Q: What does vdW-DF-cx give for rock salt InAs in Fm-3m?
A: The Hill-averaged Poisson ratio is 0.319, the polycrystalline longitudinal elastic wave velocity v_l is 3.932 km s⁻¹, the isotropic aggregate V_S is 2.028 km s⁻¹ and the Debye temperature from elastic constants is 236.9 K.
Experiment gives InAs (F-43m) a Poisson's ratio of 0.282 (isotropic average of measured elastic constants), a longitudinal speed of sound of 4.28 km/s and a transverse speed of sound of 2.35 km/s. Experiment gives InAs (sphalerite, F-43m) a Debye temperature of 249 K (0 K).